* O2SeV2 (space group I4_1md), P = 4.5 GPa: DFT (r2SCAN) a-axis length 5.625 Å, length of lattice vector c 9.120 Å, D_calc 4.899 g/cm³, average nearest-neighbor distance ⟨dNN⟩ 1.969 Å
* ordered Hf0.25Ti0.75O2 (space group Cm): DFT-PBE a-axis length 12.65 Å, lattice parameter b 3.859 Å, length of lattice vector c 8.842 Å, D_calc 4.840 g/cm³, average nearest-neighbor distance ⟨dNN⟩ 1.867 Å, angle between the a and c axes of the conventional cell 134.3 deg
* NbSe2Te2W (space group P3m1), biaxially strained by -1% in the (0001) plane: PBE+D3(BJ) a-axis length 3.416 Å, length of lattice vector c 13.13 Å, D_calc 8.638 g/cm³, average nearest-neighbor distance ⟨dNN⟩ 2.621 Å, shortest center-to-vertex distance in the Nb coordination polyhedron 2.571 Å, distance from Nb to its farthest first-shell neighbor 2.770 Å
* InO3V (space group R3c), -2.4% uniaxial deformation along [0001]: DFT-PBEsol a-axis length 5.326 Å, length of lattice vector c 13.31 Å, D_calc 6.511 g/cm³, average nearest-neighbor distance ⟨dNN⟩ 2.000 Å, shortest center-to-vertex distance in the O coordination polyhedron 1.972 Å, distance from O to its farthest first-shell neighbor 2.341 Å
* GaIn5P6 (space group P-4m2): DFT-PBEsol a-axis length 4.099 Å, length of lattice vector c 17.43 Å, D_calc 4.704 g/cm³, average nearest-neighbor distance ⟨dNN⟩ 2.502 Å, shortest center-to-vertex distance in the Ga coordination polyhedron 2.409 Å, distance from Ga to its farthest first-shell neighbor 2.409 Å
* C3N4Nb2Ti5 (space group R3m): DFT-PBE a-axis length 3.060 Å, length of lattice vector c 52.79 Å, D_calc 6.018 g/cm³, average nearest-neighbor distance ⟨dNN⟩ 2.153 Å, shortest center-to-vertex distance in the N coordination polyhedron 2.112 Å, distance from N to its farthest first-shell neighbor 2.239 Å
* N4VZn4 (space group P-43m), P = 2.5 GPa: DFT-PBEsol a-axis length 4.672 Å, D_calc 5.999 g/cm³, average nearest-neighbor distance ⟨dNN⟩ 1.986 Å, shortest center-to-vertex distance in the Zn coordination polyhedron 2.064 Å, distance from Zn to its farthest first-shell neighbor 2.336 Å, ΔV/V0 -1.419 %
* La2O2Se (space group P-3m1), +2% uniaxial strain along [0001]: DFT-PBEsol a-axis length 4.028 Å, length of lattice vector c 7.239 Å, D_calc 6.348 g/cm³, average nearest-neighbor distance ⟨dNN⟩ 2.554 Å, shortest center-to-vertex distance in the O coordination polyhedron 2.411 Å, distance from O to its farthest first-shell neighbor 2.426 Å [experiment: unstrained La2O2Se (P-3m1): a = 4.07, c = 7.124 Å (diffraction)]
* BiO6Pb2Ta (space group Pmm2), P = 6 GPa: rev-vdW-DF2 a-axis length 3.947 Å, lattice parameter b 7.902 Å, length of lattice vector c 4.959 Å, D_calc 9.665 g/cm³, average nearest-neighbor distance ⟨dNN⟩ 2.078 Å, shortest center-to-vertex distance in the Bi coordination polyhedron 2.184 Å
* ordered Rb0.5Li0.5SrCl3 (space group P4/mmm), P = 3 GPa: DFT-PBE a-axis length 5.463 Å, length of lattice vector c 10.93 Å, D_calc 2.446 g/cm³, average nearest-neighbor distance ⟨dNN⟩ 2.948 Å, average nearest-neighbor distance at the 6-coordinate Sr site 2.733 Å
* HfNbO8Ti2 (space group Cm), biaxially strained by +0.8% in the (100) plane: DFT-PBEsol a-axis length 12.34 Å, lattice parameter b 3.933 Å, length of lattice vector c 6.728 Å, D_calc 5.281 g/cm³, average nearest-neighbor distance ⟨dNN⟩ 1.911 Å, shortest center-to-vertex distance in the Hf coordination polyhedron 1.986 Å
* monoclinic LaO4Ta (space group P2_1/c), +1% uniaxial deformation along [010]: DFT (r2SCAN) a-axis length 7.652 Å, lattice parameter b 5.632 Å, length of lattice vector c 7.796 Å, D_calc 7.743 g/cm³, average nearest-neighbor distance ⟨dNN⟩ 2.034 Å, shortest center-to-vertex distance in the O coordination polyhedron 1.923 Å [experiment: LaO4Ta (monoclinic P21/c): a = 7.63, b = 5.579, c = 7.822 Å (ceramic, 303 K, powder diffraction, on the paper's own axes)]